Calculated properties

| formula | symmetry | system | experiment | functional | remark | result |
|---|---|---|---|---|---|---|
| Pt5S4Se3Te3 | P3m1 | neutral Te vacancy (site 2 of 3), 45-atom cell | - | rVV10 | doubtful: the average over energy may be far from the value at the Fermi level itself, and can even change the other way | electronic density of states near the Fermi level (within about 0.4 eV) 0.361 states/eV per atom |
| MnAlSi (manganese aluminum silicide) | Pnma | (010) facet, 4.5-Å-thick slab | - | DFT-PBEsol | doubtful | E_vac − EF 4.38 eV |
| (110) intermetallic ScZrInGa surface | P4mm | 4.3-Å-thick slab | - | DFT-r2SCAN | doubtful | electronic density of states near the Fermi level (within about 0.2 eV) 1.272 states/eV per atom |
| NbRh | P4/mmm | - | - | PBEsol+DMFT | - | largest long-lived d-shell local moment in the paramagnetic state 0.097 Bohr magnetons; largest equal-time local magnetic moment of any d shell 1.727 Bohr magnetons |
| intermetallic VMo6 | C2/m | - | - | AM05 | - | electronic density of states near the Fermi level (within about 0.4 eV) 0.584 states/eV per atom |
| (110) intermetallic TiVRuSn surface | F-43m | 4.4-Å-thick slab | - | DFT (LDA) | - | calculated bandgap 0.00 eV |
| BaZrN2 (barium zirconium nitride) | - | (100)-oriented slab, approximately 10 Å thick, with Ca on the outermost Ba sites | - | sX-LDA | - | electron affinity χ 1.94 eV |
| (010) intermetallic LaNi2Al5 surface | Immm | 14.0-Å-thick slab | - | SG4 | - | E_vac − EF 3.94 eV |
| Ba3NiO4 | R-3c | Na substituting for Ni, 1 in 4 | - | DFT-HSE06 | - | calculated energy of the lowest unoccupied state relative to the highest occupied state 0.610 eV; net spin magnetic moment per cell 7 Bohr magnetons; maximum site-projected spin moment 1.775 Bohr magnetons |
| HgSbTeI | Cm | substitutional Al on the Hg site (AlHg), 1 out of 6 | - | PET-OMAD-S (machine-learned potential) | - | substitutional energy -0.09 eV |
| Al3AsSb2 | I-4m2 | - | - | DFT-r2SCAN | - | direction-averaged hole mass mh (harmonic mean) 0.220 mₑ |
| TaMoS4 (tantalum molybdenum sulfide) | P-6m2 | neutral antisite Ta on the Mo sublattice (TaMo), periodic cell with 24 atoms | - | r2SCAN+D3(BJ) | - | average nearest-neighbor outward relaxation at the defect site 0.023 angstrom; max. displacement of host atoms 0.025 angstrom |
| ScTa2Ga4 | I4/mmm | (101) surface, 4.2 Å film | - | DFT-PBEsol | - | surface energy per unit area 1.71 J m-2 |
| Cu2CrGaO4 (copper chromium gallium oxide) | C2/m | substitutional Pb on the Cu site (PbCu), 1 out of 8 | - | DFT-PBEsol | doubtful | net spin magnetic moment per cell 0.001 Bohr magnetons; maximum site-projected spin moment 2.404 Bohr magnetons |
| LaAuAs | P63/mmc | - | - | mBEEF | - | electronic density of states near the Fermi level (within about 0.4 eV) 0.628 states/eV per atom |
| wolframite-type ScNbO4 | P2/c | substitutional Re on the Nb site (ReNb), 1 out of 4 | undoped ScNbO4 (monoclinic wolframite-type, P2/c): band gap 4.8 eV (powder, UV-vis diffuse reflectance) | HISS | doubtful | calculated largest Eg near the Fermi energy 2.629 eV |
| ZrWN2 (zirconium tungsten nitride) | P-6 | - | - | PET-MAD-S 1.6 (machine-learned potential) | - | cell volume per atom 11.8 A^3/atom |
| HfTiCr6C4N4 | P-1 | - | - | mBEEF | doubtful: it includes the strain energy of another functional's geometry | mixing enthalpy with respect to C2/m HfCr3C2N2 and C2/m TiCr3C2N2 5.368 meV atom⁻¹ |
| Ti3Nb2C4 (titanium niobium carbide) | C2/m | - | - | DFT-r2SCAN | - | cell volume per atom 11.6 A^3/atom |
| Ti2MnIr2NiAl2 | P-4m2 | substitutional Au on the Ir site (AuIr) (site 1 of 2), 1 out of 8 | - | r2SCAN+SOC | - | electronic density of states near the Fermi level (within about 0.4 eV) 0.370 states/eV per atom |
| (111) L12 Mn3Sb surface | - | 8.7-Å-thick slab | - | DFT-HSE06 | - | electronic density of states near the Fermi level (within about 0.2 eV) 0.508 states/eV per atom; near-EF spin polarization -47.65 %; maximum site-projected spin moment 4.151 Bohr magnetons |
| MnN | I4/mmm | S substituting for N, 1 in 16 | - | BEEF-vdW | doubtful: it includes the strain energy of another functional's geometry | substitutional energy 1.28 eV |
| Pd3S (palladium sulfide) | Cmcm | (100) facet, 14.6-Å-thick slab | - | DFT-r2SCAN | - | E_vac − EF 4.18 eV |
| intermetallic ZrCuGa | Imm2 | neutral Zr vacancy (VZr) (site 2 of 2), vs. pure elements, 24 atoms/cell | - | DFT-HSE06 | doubtful: it includes the strain energy of another functional's geometry | E_form 3.36 eV |